First-principles data

Pt6In [No. 148] / WC / computed energy band gap: 0.00 eV
alpha-krypton(II) fluoride [No. 139] / HSE06+BSE / electron–hole binding energy of the lowest direct excitonic state: 4.520 eV / lowest optically allowed excitonic transition energy: 4.309 eV
BaB2GeO6 [No. 148] / SCAN+rVV10 (remark: doubtful) / directionally averaged hole effective mass (harmonic mean): 2.178 m_e
YPd2Zn [No. 166] / rMS-RPBEl / E_form: -0.75 eV per atom
V4AlB5 [No. 38], at 3 GPa / PET-OMAD-S (machine-learned potential) / mean atomic volume: 9.2 Å^3/atom
Hf3Se5Te [No. 146] / SevenNet-l3i5 (machine-learned potential) (remark: doubtful: it includes the strain energy of another functional's geometry) / E_form: -1.25 eV per atom
vanadium(V) oxide arsenate [No. 129] / HSE06+D3 / mean atomic volume: 12.8 Å^3/atom [lab value: VAsO5 (P21/c): volume = 11.92 Å³/atom (298 K, diffraction)]
SrCaPd2CuGe3 [P1] / r²SCAN / average DOS within approximately ±0.4 eV of the Fermi level: 0.507 states/eV per atom